Computed values

| crystal | symmetry | system | functional | atomic volume [Å³ per atom] | experiment |
|---|---|---|---|---|---|
| tetragonal AgInS2 | - | - | HSE06 | 24.8 | volume 24.16 Å³/atom (diffraction) |
| tetragonal CaLaTeSe | P4/mmm | 3/3 superlattice | HSE12 | 30.3 | - |
| trigonal HfTiNi3CuGa2 | P3m1 | 2/2 superlattice | PBEsol | 13.7 | - |
| rhombohedral Nb3Ti2Mo2 | R-3m | - | HISS | 16.7 | - |
| orthorhombic ordered Mo0.5W0.5Ge2 | Cmmm | 1/1 superlattice | PBEsol | 14.9 | - |
| trigonal ordered Sr0.5Ca0.5AgAs | P-3m1 | - | AM05 | 23.0 | - |
| HgCdS2 | Cm | - | PET-MAD-S 1.6 (machine-learned potential) | 25.8 | - |
| rhombohedral Ti2CuZn3 | R-3m | - | PBEsol | 14.1 | - |
| orthorhombic YbNiPtAs2 | Cmme | 1/1 superlattice | r2SCAN | 17.6 | - |
| tetragonal SrAuP | I-4m2 | - | r2SCAN | 23.3 | - |
| monoclinic ordered ZrIr2Sn0.5Si0.5 | C2/m | 2/2 superlattice | PBEsol | 16.7 | - |
| rhombohedral V3Mo3Sn2 | R32 | 1/1 superlattice | r2SCAN | 15.7 | - |
| tetragonal KBrF | I4/mmm | - | HSE06 | 24.6 | - |
| tetragonal BaLaLuO2 | P4/mmm | 1/1 superlattice | PBEsol | 29.5 | - |
| wurtzite GaP | - | - | GFN1-xTB (tight binding) | 22.5 | GaP (F-43m): volume 20.24 Å³/atom (diffraction) |
| CsRbCaMgSb2 | Pm | 2 + 2 superlattice | PET-OMat-S (machine-learned potential) | 39.4 | - |
| A15 Nb3Al | Pm-3n | - | OFR2 | 17.1 | - |
| chalcopyrite CuAlS2 | I-42d | - | BEEF-vdW | 19.1 | volume 18.38 Å³/atom (diffraction) |
| inverse Heusler Fe2CoGa | - | - | LDA | 10.8 | Fe2CoGa (Fm-3m): volume 11.99 Å³/atom (diffraction) |
| MgCdAt4 | I-4 | 1 + 1 superlattice | r²SCAN+SOC | 46.3 | - |
| orthorhombic Zr4MnFeZn2 | Pmma | 2/2 superlattice | SevenNet-l3i5 (machine-learned potential) | 17.7 | - |
| hexagonal ordered Zr0.5Ti0.5Te | P-6m2 | 2/2 superlattice | r2SCAN | 22.8 | - |
| monoclinic ZnCdTaN3 | Cm | 2/2 superlattice | r2SCAN | 14.0 | - |
| rhombohedral CsLaS2 | R-3m | - | PBEsol | 31.5 | - |